First-principles data

With WC, we obtain for the Sn_Ga defect (next to 1 Ga and 3 Te) in a sheet of ordered GaTe0.5S0.5 (1 in 18) (remark: doubtful) a vacuum work function of 3.8 eV.
With DFT (PBEsol), we obtain for a (100) slab of orthorhombic SrNi2ZnF8 (Cmmm) (10.2 Å film) an EA of 6.4 eV.
Calculations on triclinic Hf2FeCo3Ni3 (P1) with DFT (PBEsol) yield a cell volume per atom of 12 Å^3/atom.
With DFT (PBEsol), we obtain for a (100) slab of tetragonal FrLiHgSe2 (I-4m2) (8.8 Å film) a calculated band gap of 1.4 eV.
With rVV10, we obtain for tetragonal Ta2Se (P4/nmm) a unit-cell parameter a of 3.412 Å and a c-axis length of 10.19 Å. In experiments on it, a = 3.375, c = 9.832 Å.
With hybrid DFT (HSE06), we obtain for tetragonal In6GaBi (P4/mmm) a density of states within about 0.4 eV of the Fermi energy of 0.408 states/eV per atom.
With hybrid DFT (HSE06), we obtain for a (010) slab of monoclinic MgBeSe2 (Cm) (9.6 Å film) an average nearest-neighbor distance of 2.286 Å, a vertical distance between the film's topmost and bottommost nuclei of 8.245 Å and a closest atom–atom distance of 2.140 Å.
With PET-OMat-S (machine-learned potential), we obtain for the (100) surface of CoTi2Ge2 (P4/mbm) (9.1 Å film) a surface formation energy of 1.7 J m-2.
With DFT (PBEsol), we obtain for the neutral Va_Al defect (site 2 of 4) in rhombohedral AgAl7 (R-3m) (32-atom cell) a density of states within about 0.4 eV of the Fermi energy of 0.385 states/eV per atom.
Calculations on a (100) slab of orthorhombic CuAsSe2 (Pna21) (11.4 Å film) with DFT (r2SCAN) (remark: doubtful: the cell's symmetry or starting geometry may have kept it from a lower structure) yield a valence band maximum below the vacuum level of 4.8 eV.
Calculations on orthorhombic TiSnTe4 (Cmc21) with rev-vdW-DF2 yield a cell volume per atom of 30 Å^3/atom.
Calculations on Hg2Mg7ZnSe2Te8 (Cm) with PET-OMat-S (machine-learned potential) yield a compression modulus of 36 GPa.